DFT results

At the r2SCAN+rVV10 with HSE06 band edges level, P on In's site in In4As3P in P-43m (in the growth that favours it most) (remark: further charges may be stable) shows a formation energy with Fermi level in mid gap of 1.33 eV.

At the r²SCAN level, Cr$_5$AlSe$_8$(111) in F-43m, no. 216 (terminated by Cr over Al, from the bulk band edges) shows an ionization energy of 3.99 eV.

According to r²SCAN, Mg on Hf's site next to a vacancy of O in HfO2 in Pca21 (remark: the host may rearrange around Mg_Hf–v_O(+2)) has a metastable transition level above valence band (+2/+1) of 0.49 eV.

According to r2SCAN with HSE06 band edges, Tb on Ag's site in AgAlO2 in Pna21 (in equilibrium with the phases into which the crystal would decompose) (remark: further charges may be stable) has a formation energy with Fermi level at valence band top (charge +2) of -0.70 eV.

At the r²SCAN level, the (011) face of SrSnO$_3$ (strontium tin oxide) in Imma, no. 74 (terminated by half a plane of O over Sr, from the bulk band edges) shows an ionization energy of 5.25 eV. As measured, SrSnO3 (Pnma) has an ionisation energy of 7.923 eV (film, 11 nm, in situ UPS).

At the r²SCAN level, Ir$_8$Mn(100) in I4/mmm, no. 139 (terminated by half a plane of MnIr$_2$ over 3 Ir) shows a work function of 4.84 eV.

According to r2SCAN+U+rVV10, MnLiCl$_4$ in P-1, no. 2 has a layer thickness between outermost nuclei of 2.79 Å, a layer spacing in the crystal of 5.76 Å and a shortest contact between layers of 3.58 Å.

At the r²SCAN level, a neutral missing cobalt atom in gamma-brass Zn$_{11}$Co$_2$ (Co-rich) shows a formation energy of 0.77 eV.

According to r²SCAN, IrInBa$_2$O$_6$(001) in C2/m, no. 12 (terminated by half a plane of In over BaO) has a work function of 4.10 eV.

According to HSE06, β-zinc diphosphide(110) (terminated by 2 Zn over ZnP, from the bulk band edges) has an electron affinity of 3.36 eV.

At the HSE06 level, SnSb$_2$Te$_4$(10-110) in R-3m, no. 166 (terminated by Te over Sb, from the bulk band edges) shows an ionization energy of 4.46 eV.

At the r2SCAN with HSE06 band edges level, an aluminum dopant on a silicon site in Y$_4$BaSi$_5$O$_{17}$ in P2$_1$/m, no. 11 (site 2e at 0.06 0.25 0.78, in the growth that favours it most) (remark: further charges may be stable) shows a formation energy with Fermi level at valence band top (charge 0) of 1.64 eV and a formation energy with Fermi level at valence band top (charge -1) of 3.02 eV.

At the r2SCAN+rVV10 level, B4 magnesium selenide(21-30) (terminated by MgSe over MgSe) shows a tensile surface stress averaged over directions of 0.2 N/m.

According to r²SCAN, a dilute Pt impurity in epsilon-SnCu$_3$ in Pmmn, no. 59 (remark: it replaces Cu; with a chemical potential of 0.0 eV for the replaced atom) has a heat of solution from its element of -0.82 eV.

At the r²SCAN level, BeCu$_2$SiSe$_4$(101) in I-42m, no. 121 (terminated by half a plane of Be over Se) shows a surface energy of 0.50 J/m2.

According to r2SCAN+rVV10, HgMg$_3$Se$_4$(110) in P-43m, no. 215 (terminated by Mg$_2$Se$_2$ over MgHgSe$_2$, from the bulk band edges) has an electron affinity of 4.37 eV.

At the HSE06 level, Ti on Hf's site next to interstitial H in HfSiO4 in I41/amd (remark: shallow levels aren't counted) shows a highest stable charge of 1 e and a lowest stable charge of -3 e.

According to r2SCAN with HSE06 band edges, a germanium-on-selenium antisite in Ga$_2$GeSe in I-42d, no. 122 (remark: further charges may be stable) has a unpaired electrons (charge 0) of 0.00, a unpaired electrons (charge -1) of 1 and a unpaired electrons (charge -2) of 0.00.

At the r2SCAN with HSE06 band edges level, the fluorine self-interstitial in ZnSrF$_4$ in I4$_1$/a, no. 88 (remark: further charges may be stable) shows an emission width at 300 K (electron capture at charge 0) of 0.86 eV.

At the r²SCAN level, the (11-3) surface of NaLa2IrO6 in P21/c (ending in O over 2 O, from the bulk band edges) shows an ionization energy of 4.48 eV.

At the r²SCAN level, GaSc$_3$O$_6$(21-34) in R-3, no. 148 (terminated by Sc$_2$O$_3$ over Sc$_2$Ga$_2$O$_6$, from the bulk band edges) shows an ionization energy of 6.36 eV.

According to HSE06, a random alloy of ZnSnSb1.25P0.75 in I-42d has a theoretical band gap of 0.47 eV.

At the r2SCAN+rVV10 with HSE06 band edges level, a tantalum dopant on an indium site in ZB indium monophosphide shows an emission width at 300 K (electron capture at charge +2) of 0.21 eV.

At the RPA+ on HSE06's orbitals level, interstitial fluorine diffusion in BN (boron nitride) (zinc-blende, singly negative) (remark: r2SCAN's barrier changed by -0.42 eV from the smaller supercell to the larger, so it may not be converged in the cell's size; r2SCAN's value in the smaller cell, where this and the later corrections are taken, differs from the larger cell's by 0.39 eV; this method missed its lab check) shows a migration barrier (in all three dimensions) of 1.20 eV.

At the r2SCAN+rVV10 level, AsTeBr in P3m1, no. 156 shows an energy above hull of 0.0 meV/atom, a cohesive energy of 2.60 eV/atom, a density of 5.45 g/cm³ and a formation energy with spin-orbit coupling of -0.247 eV/atom.

According to r²SCAN, Ag$_6$SiF$_{12}$(0001) in R-3, no. 148 (terminated by 3 F over 3 F and 3 Ag) has a work function of 6.41 eV.

At the r2SCAN+rVV10 level, a dilute Ru impurity in β-molybdenum(IV) telluride (remark: it replaces Mo; with a chemical potential of -0.87 eV for the replaced atom) shows a heat of solution from its element of -0.64 eV.

According to r2SCAN+rVV10, NbMnTe$_4$ in P2/m, no. 10 has a theoretical layer band gap of 0.00 eV.

According to r²SCAN, Zn$_5$PtZr(100) in P4/mmm, no. 123 (terminated by 3 Zn over ZrPtZn$_2$) has a work function of 3.94 eV.

At the r2SCAN with HSE06 band edges level, a vanadium dopant on a calcium site in BiAgCa$_2$S$_4$ in Fmm2, no. 42 shows a transition level above valence band (+2/+1) of 0.12 eV, a transition level below conduction band (+2/+1) of 1.19 eV, a transition level above valence band (+1/0) of 0.51 eV and a transition level below conduction band (+1/0) of 0.80 eV.

According to r2SCAN with HSE06 band edges, a nickel dopant on a bismuth site in BiAgSCl$_2$ in Cmcm, no. 63 has an emission width at 300 K (hole capture at charge -2) of 0.40 eV.

According to r²SCAN, the (100) surface of TmNiC2 in Amm2 (ending in half a plane of Tm over NiC2) has a surface energy of 2.06 J/m2.